Calculated properties

At the r²SCAN level, K2 Np1 O6 Y1 in #225 shows a volume of 15 Å³/atom. According to r²SCAN, the (10-10) surface of Zr3Nb2Ga3B in P63/mcm has a surface energy of 1.9 J/m2. At the r²SCAN level, Br2 P2 Pd1 in #14 shows a volume of 26 Å³/atom. According to r2SCAN+rVV10, As1 Ge2 Pt1 Th2 in #44 has a density of 11.04 g/cm³, a cohesive energy of 5.95 eV/atom and a states at Fermi level of 0.50 per eV per atom. At the VASP (PBEsol with hybrid band edges) level, the 4H polytype of SiC containing 10^18.3 Al dopant atoms/cm³ after growth at 1450 °C in a 10^−1 bar hydrogen ambient with anion share 0.6 (remark: hydrogen from H2 or its compound with the anion, whichever gives it the lower chemical potential) shows a log10 of the holes per cm³ of 16.09, an acceptor level of 0.354 eV, a log10 of the compensating charge per cm³ of 14.49 and a supersaturation of -0.471 eV. At the the learned potential PET-MAD, at its own relaxed structure and not DFT's level, Hf2TiMo in Fm-3m shows a volume, as a learned potential alone relaxes it of 18.71 Å³ per atom, a formation energy, as a learned potential alone relaxes it of 0.025 eV per atom and an energy above rivals, as a learned potential alone relaxes it of 86 meV per atom. According to r²SCAN, sulvanite-type Cu3TaSe4 has an electronic permittivity by r2SCAN of 6.58. At the optB86b-vdW level, In1 O4 Sb1 in #113 shows a volume of 12 Å³/atom. At the r²SCAN level, ScMnCoSi2 in I-4m2 shows a magnetic moment of 0.7 μB/atom. At the r²SCAN level, Ca3H2CO4 in C2 shows a volume of 11 Å³/atom. At the HSE06 level, La1 Lu1 O3 in #161 shows a computed least direct gap of 5.85 eV. Experimentally, La1 Lu1 O3 (Pnma) has an optical gap of 5.6 eV (at an unstated temperature, on a single crystal). According to VASP (LDA), 40 nm As-doped Si (5×10²⁰ cm⁻³) on B-doped Si (1×10¹⁸ cm⁻³) after annealing at 1250 °C for 0.002 s with 5 times the interstitial concentration has a sheet resistance of 134 Ω/sq and an active dopant at the surface of 27.9 10¹⁹ cm⁻³. At the DFT code (r2SCAN) level, GaAs, doped with 10^20.45 cm⁻³ Zn, grown at 900 °C with anion share 0.65 (remark: in holes, at the solubility limit) shows a log10 of the doping limit per cm³ of 20.73. At the VASP (PBEsol with hybrid band edges) level, MoS2 grown at 700 °C (anion share 0.65) with Nb at a doping level of 10^20.7 cm⁻³ shows a log10 of the holes per cm³ of 20.70, a log10 of the solubility per cm³ of 20.28 and a supersaturation of 0.416 eV. At the r²SCAN level, Ca1 Pd1 Y2 in #63 shows a volume of 29 Å³/atom. According to our DFT code (r2SCAN), CuAlO2:Mg ([Mg] = 10^17.5 cm⁻³, growth temperature 1100 °C, anion share 1, Cu share 1) has a log10 of the holes per cm³ of 19.39, a log10 of the compensating charge per cm³ of 14.6 and a supersaturation of -1.34 eV.